At the HSE level, GeTe [#62] shows a calculated min. direct gap of 0.85 eV.
At the r2SCAN+rVV10 level, Sr2SnI6 [R-3m] shows a magnetization M of 0.00 Bohr magnetons per atom.
At the r2SCAN, of the electrons alone, at long wavelengths level, TaCoSr₂O₆ [#225] shows an optical refractive index of 2.366 and a birefringence magnitude of 0.000.
According to r²SCAN, RbBa2Ge2Cl [Cmmm] has a magnetization M of 0.00 Bohr magnetons per atom.
At the GGA-PBEsol level, AuPdNb [#44] shows an enthalpy of formation of -0.37 eV per atom.
According to HSE, Cu₂PbO₂ [#15] has a calculated E_gap of 1.59 eV. In the lab, Cu2PbO2 (C2/c) shows a band gap of 1.7 eV (powder, optical measurement).
According to r2SCAN, of the electrons alone, at long wavelengths, Na₂Sr₂Ti₄VSi₂O₂₀P [#7] has an optical refractive index of 1.871 and a birefringence magnitude of 0.083.
At the r²SCAN level, NaTaS2 [P63/mmc] shows a magnetization M of 0.00 Bohr magnetons per atom.
At the r²SCAN level, Ni₂Y₃ [#148] shows a magnetization M of 0.00 Bohr magnetons per atom.
According to GGA-PBEsol, PbCdPd₆ [#225] has a cell volume per atom of 16.0 Å³/atom.
According to HSE06 with spin-orbit coupling, BiZnCa₂As [#36] has a HSE06 overall share of conduction-band-edge spins along a single axis of 80 %, a valence-band-edge valley splitting calculated with HSE06 of 0.000 meV and an offset of the smallest direct gap above the band gap from the HSE06 hybrid functional with spin-orbit interaction of 0.01 eV.
At the r2SCAN+rVV10 level, K₂O₂ [#12] shows a density ρ of 2.48 g/cm3, a ΔE vs. competing phases of -71 meV atom⁻¹ and a cohesive energy per atom of 3.11 eV per atom. Measurements on K2O2 (Cmce) find a density of 2.4 g/cm³.
At the Boltzmann equation in r2SCAN+U level, delafossite CoAgO₂ [#166] (temperature: 300) shows a Tr(κph)/3 at 300 K from the phonon Boltzmann equation at the r2SCAN+U level of 79.05 W/mK.
At the HSE level, In₂Te₃ [#9] shows a calculated min. direct gap of 1.21 eV. When In2Te3 (F-43m) is measured, the smallest direct gap is 1.14 eV (298 K).
At the r²SCAN level, Bi₂O₃ [#12] shows a magnetization M of 0.00 Bohr magnetons per atom.
At the HSE level, PON [#46] shows an enthalpy of formation of -1.19 eV per atom. As measured, PON (alloy, I-42d) has a formation enthalpy of -371.7 kJ/mol (298 K, high-temperature solution calorimetry in sodium molybdate melt).